DFT results

ZnSr₂O₃ (P3̄m1, No. 164), on the lattice of Ca2ZnO3 by SevenNet-l3i5 (machine-learned potential) => second-order elastic constant C44 79.17 GPa, Poisson's ratio (Voigt–Reuss–Hill average) 0.403, polycrystalline P-wave velocity 5.791 km s⁻¹, v_t (polycrystal) 2.332 km s⁻¹, Debye temperature from elastic constants 337.1 K
Cs₃SbO₄ (Imm2, No. 44) by DFT-HSE06 => electron band mass 0.42 mₑ
Ni₂RuAgC (P4/mmm, No. 123) by DFT-r2SCAN => bulk modulus K 222 GPa
C₃₄H₂₄Te₂ (C2/c, No. 15) by rVV10 => electron band mass 1.32 mₑ
SbSeI (Pnma) by HSE06@PBE => computed minimum direct band gap 2.056 eV
PtRhScMg (F4̄3m, No. 216) by DFT-PBEsol => lowest q = 0 optical phonon frequency ν_opt (minus sign if imaginary) 135.0 cm^-1
YP (Fm3̄m, No. 225) by DFT-PBEsol (remark: without LO-TO splitting) => ω_max(Γ) 256 cm^-1
InNaSc₂Se₄ (P2/m, No. 10) by SG4 => E_f -1.34 eV/atom
IrNi7 (Fm-3m), +3% uniaxial strain along [001], other dimensions held by MACE-MPA-0 (machine-learned potential) => total energy per atom referenced to zero strain 9.705 meV atom⁻¹, axial stress under uniaxial loading (tensile positive) 8.813 GPa
AlRu₂Ti₃ (P4/mmm, No. 123), on the lattice of Ti3Cu2Al by LDA (VWN) => DOS within ~0.2 eV of E_F 0.856 states/eV per atom
Y2Pt4ZnPb3 (P-4m2) by SevenNet-0 (machine-learned potential) => E_f -0.49 eV/atom
C₄H₅NO₄Se (P1̄, No. 2), on the lattice of C4H5NO4S by r2SCAN+D3(BJ) (remark: doubtful) => electron band mass 1.87 mₑ
isoferroplatinum (Pt₃Fe) by DFT (LDA) (remark: not the ground state) => DOS within ~0.2 eV of E_F 1.349 states/eV per atom, Fermi velocity averaged over the Fermi surface 2.845 10⁵ m/s, spin polarisation near the Fermi level -42.19 %, largest atomic spin magnetic moment 3.105 μ_B [measured: ordered moment 3.3 μB (for Fe)]
Ga₄CuNi₅ (P4/mmm, No. 123) by DFT (LDA) => DOS within ~0.2 eV of E_F 0.470 states/eV per atom
GaPt₃Y₄ (Pmm2, No. 25) by HISS+SOC => DOS within ~0.2 eV of E_F 0.548 states/eV per atom
AlGaSe₃ (Cmc2₁, No. 36), -1.2% biaxial strain in the (010) plane by rev-vdW-DF2 => volume 22.8 Å3/atom
LaCuAg3Si2 (Amm2), -3% biaxial strain in the (001) plane by DFT-r2SCAN => DOS within ~0.2 eV of E_F 0.312 states/eV per atom, half-trace of the in-plane stress tensor (compression negative) -4.017 GPa
o-Zr₃N₄ by DFT-r2SCAN => computed E_g 1.42 eV [measured: band gap 1.8 eV (optical absorption)]
Ba2CaSe2F2 (P-4m2) by GLLB-SC => electron band mass 0.99 mₑ
B₃Al₃As₂Sb₄ (P3m1, No. 156) by DFT-r2SCAN => volume 22.1 Å3/atom
Ni₂MnZr₂ (Immm, No. 71) by SCAN (remark: doubtful: it includes the strain energy of another functional's geometry) => E_f -0.39 eV/atom
rutile VO2 (P42/mnm), +4.5% shear strain between [001] and [100] by DFT-r2SCAN => average nearest-neighbor distance 1.890 Å, min. O–1NN distance 1.890 Å, maximum distance from O to its first-shell neighbors 1.930 Å
WPd₃Se₅ (R3, No. 146) by DFT-r2SCAN => E_f -0.04 eV/atom
TiHfBr₆ (Fm3̄m, No. 225) by PBEsol+DMFT (remark: not the ground state) => computed E_g 0.93 eV
Ba2YbTaO6 (Fm-3m) by DFT-HSE06 (remark: 4f levels left out) => computed minimum direct band gap 4.968 eV
C₆H₁₄Te₅ (C2, No. 5), at 3 GPa by HSE06+BSE => exciton binding energy (lowest direct state) 0.584 eV, lowest dipole-allowed exciton energy 2.464 eV
CO₂-I, at 4 GPa by DFT (LDA) => computed E_g 7.15 eV
Mo3Se4Te2 (P3m1) by r2SCANh => computed minimum direct band gap 1.226 eV
Ni4Pd3In3 (P2/m) by DFT-r2SCAN => DOS within ~0.2 eV of E_F 0.741 states/eV per atom, G_VRH 32.89 GPa, Young's modulus (Voigt–Reuss–Hill average) 91.14 GPa, Poisson's ratio (Voigt–Reuss–Hill average) 0.386, polycrystalline P-wave velocity 4.331 km s⁻¹, v_t (polycrystal) 1.868 km s⁻¹
Ni₂IrSi₄ (R3̄m, No. 166) by GFN1-xTB (tight binding) => second-order elastic constant C44 27.60 GPa, Poisson's ratio (Voigt–Reuss–Hill average) 0.317, polycrystalline P-wave velocity 4.439 km s⁻¹, v_t (polycrystal) 2.299 km s⁻¹, Debye temperature from elastic constants 308.0 K
VIn₃O₇ (R3m, No. 160), -2% biaxial strain in the (0001) plane by DFT-HSE06 => computed minimum direct band gap 4.396 eV, total energy per atom referenced to zero strain 3.634 meV atom⁻¹, half-trace of the in-plane stress tensor (compression negative) -1.724 GPa
Cu5Sn (Cmmm) by MACE-MPA-0 (machine-learned potential) => E_f 0.02 eV/atom